Simulation summary

indium sulfide (Pbam, orthorhombic) was studied in r2SCAN+D3(BJ)-ATM, where its hole effective mass (harmonic mean over directions) equals 0.820 m₀. Al2NP (Pmn21, orthorhombic) was studied in AK13, where its calculated maximum gap around the Fermi energy equals 1.375 eV and its calculated gap between the highest occupied and lowest unoccupied levels equals 1.375 eV. Within DFT-LDA, MoGe2 (P6222) (remark: doubtful: it includes the strain energy of another functional's geometry) is found to have an E_form of -0.20 eV atom⁻¹. When SrPSe3 (P21/c) is measured, the volume is 26.68 Å³/atom (diffraction). Within GGA-PBEsol, SrPSe3 (P21/c, monoclinic) is found to have a V/N of 25.9 A^3/atom. A (001) slab of Pd4W (I4/m, tetragonal) (9.6 Å slab) was studied in r2SCAN+SOC, where its WF equals 4.89 eV. Within GGA-PBEsol, MnW4 (I4/m, tetragonal) (remark: without LO-TO splitting) is found to have a highest-frequency Γ mode without LO–TO splitting of 222 cm⁻¹. The (101) surface of Ta5W4Zn (P4/mmm) (9.5 Å film) was studied in r2SCAN+SOC, where its WF equals 3.96 eV. A neutral Ti-on-Mo antisite in Ti3MoC4 (R-3m) (32-atom cell) was studied in r²SCAN, where its density of electronic states g(E) within roughly 0.4 eV on either side of the Fermi level equals 0.246 states/eV per atom. Within GGA-PBEsol, V3ScO6 (R3, rhombohedral) is found to have an E_form of -2.64 eV atom⁻¹. Within PBEsol+DMFT, the (010) surface of IrCoNiAl3 (Amm2) (4.1 Å film) is found to have a calculated E_gap of 0.00 eV. Within r²SCAN, a (0001) slab of Pt3V (P63/mmc, hexagonal) (8.9 Å slab) is found to have a net spin moment of 0.23 μB/atom. A neutral Si-on-Co antisite in Hf3Co2Ni4Si6 (C2/m) (45-atom cell, from the pure elements) was studied in r2SCAN+rVV10 (remark: doubtful: it includes the strain energy of another functional's geometry), where its defect formation enthalpy ΔH_f equals 1.58 eV. Sulfur on the chlorine site in a sheet of lithium hafnium chloride (on 1 of 24 sublattice sites) was studied in GGA-PBEsol, where its substitutional energy equals 3.13 eV. Rb2Tl4TaNbSe8 (P-42m) was studied in PET-OMat-S (machine-learned potential), where its V/N equals 34.6 A^3/atom. Within r2SCAN+rVV10, aluminum on the carbon site in SnMgC2O6 (R-3, rhombohedral) (on 1 of 14 sublattice sites) is found to have a calculated maximum gap around the Fermi energy of 3.525 eV and a calculated gap between the highest occupied and lowest unoccupied levels of 0.000 eV. Within r2SCAN+rVV10, Ga2V2O7 (C2/m) is found to have a hole effective mass (harmonic mean over directions) of 1.290 m₀ and a highest spin moment of any atom of 0.820 μB. Within r2SCAN+rVV10, a neutral tantalum-site vacancy (site 1 of 3) in Nb2Ta3TiC3 (P3m1, trigonal) (36-atom host supercell, chemical potentials taken from the elemental phases) (remark: doubtful: it includes the strain energy of another functional's geometry) is found to have a defect formation enthalpy ΔH_f of 6.16 eV. Rh3Mn3ScP4 (P-6m2, hexagonal) was studied in GGA-PBEsol, where its net spin moment equals 0.19 μB/atom. A (100) slab of SnIn2ZnSb4 (I-42m, tetragonal) (9.6 Å slab) was studied in GGA-PBEsol, where its surface energy equals 0.68 J/m^2. Gallium on the silicon site in InCuSiO4 (Imma, orthorhombic) (on 1 of 6 sublattice sites) was studied in optB86b-vdW, where its M_tot per cell equals 0.937 μB and its highest spin moment of any atom equals 0.250 μB. Within HSE, a neutral nitrogen-site vacancy (site 4 of 4) in Sc5Y3N8 (P2/m, monoclinic) (32-atom supercell) is found to have a calculated maximum gap around the Fermi energy of 0.702 eV and a calculated gap between the highest occupied and lowest unoccupied levels of 0.000 eV. Within HSE, a neutral copper-on-silicon antisite defect (site 1 of 4) in CuNiLa2Si4 (Amm2, orthorhombic) (32-atom host supercell, chemical potentials taken from the elemental phases) (remark: doubtful: it includes the strain energy of another functional's geometry) is found to have a defect formation enthalpy ΔH_f of 0.99 eV. A neutral yttrium-on-scandium antisite defect in CuAgScY (P4mm, tetragonal) (32-atom host supercell, chemical potentials taken from the elemental phases) was studied in r²SCAN, where its defect formation enthalpy ΔH_f equals 0.08 eV. Boron on the silicon site (site 1 of 2) in yttrium disilicate (P21/m, monoclinic) (on 1 of 8 sublattice sites) was studied in HSE, where its calculated maximum gap around the Fermi energy equals 4.411 eV, its calculated gap between the highest occupied and lowest unoccupied levels equals 2.522 eV, its M_tot per cell equals 1 μB and its highest spin moment of any atom equals 0.388 μB. Within r²SCAN, a neutral palladium-site vacancy (site 1 of 2) in NiPd3S4 (P42/m, tetragonal) (32-atom supercell) is found to have a calculated maximum gap around the Fermi energy of 0.267 eV and a calculated gap between the highest occupied and lowest unoccupied levels of 0.000 eV. Within r²SCAN, the (11-20) surface of GaAlAs2 (P-3m1) (7.5 Å film) is found to have an average nearest-neighbor distance ⟨d_NN⟩ of 2.585 Å, a vertical distance between the film's topmost and bottommost nuclei of 7.234 Å and a shortest interatomic contact of 2.575 Å. When Ti5Te4 (I4/m) is measured, a = 10.16, c = 3.77 Å (Te4Ti5 type). Within r²SCAN, Ti5Te4 (I4/m) is found to have an a-axis length of 10.20 Å and a unit-cell edge length c of 3.757 Å. Within rev-vdW-DF2, an atomically thin sheet of Nb3TeI7 (P3m1, trigonal) (1L) (remark: doubtful) is found to have a conduction band minimum below the vacuum level of 4.18 eV. Within r²SCAN, a slab model of the (110) surface of NiRh5 (roughly 8 Å in thickness, a {100} face of the cubic parent, outermost nickel substituted with cobalt) is found to have a density of electronic states g(E) within roughly 0.2 eV on either side of the Fermi level of 1.321 states/eV per atom, a degree of spin polarisation around E_F of -7.75 % and a highest spin moment of any atom of 2.264 μB. Manganese on the nickel site (site 1 of 2) in Ni6MoHf (P-6m2, hexagonal) (on 1 of 18 sublattice sites) was studied in HSE, where its density of electronic states g(E) within roughly 0.4 eV on either side of the Fermi level equals 0.430 states/eV per atom. Within HISS, a (110) film of TiTa2Ru4Al (about 9 Å thick, with Ir for the outermost Al) is found to have a density of electronic states g(E) within roughly 0.2 eV on either side of the Fermi level of 0.431 states/eV per atom. Sn5Ge2Si5 (Pm) was studied in optPBE-vdW (remark: doubtful), where its density of electronic states g(E) within roughly 0.4 eV on either side of the Fermi level equals 0.108 states/eV per atom.